Simulation summary

Compound & Space group & Case & Method & Remark & Result & lab value \\
\hline
Ti & Fm-3m & - & rSCAN & - & average volume per atom 17.2 Å^3/atom & Ti (P63/mmc): volume = 17.64 Å³/atom (diffraction) \\
ordered TiTe1.5S0.5 & - & atomically thin sheet, under an in-plane biaxial strain of -1.5% & PBE & doubtful & work function 4.90 eV & - \\
InBP2 & P-4m2 & - & r²SCAN & - & computed energy gap 0.47 eV & - \\
GeBiSb3S7 & P3m1 & - & r²SCAN & - & harmonic average of the effective mass of holes over crystal directions 0.380 mₑ & - \\
silver aluminum sulfide (AgAlS2) & P3m1 & uniaxial [1-100] strain of +2% & PBEsol & - & E_strain 2.245 meV/atom; longitudinal stress in uniaxial tension (+) or compression (−) 1.974 GPa & - \\
wurtzite cadmium telluride & - & +2% (11-20) biaxial strain & bond-order (force field) & - & average volume per atom 34.9 Å^3/atom & unstrained CdTe (F-43m): volume = 34.01 Å³/atom (diffraction) \\
Al2TeSe & P-6m2 & +4.5% shear strain between [11-20] and [0001] & GW (G0W0 from PBE) & - & computed energy gap 1.53 eV & - \\
ordered AlAs0.6Sb0.4 & R3m & - & PBE & - & ΔH_f -0.32 eV per atom & - \\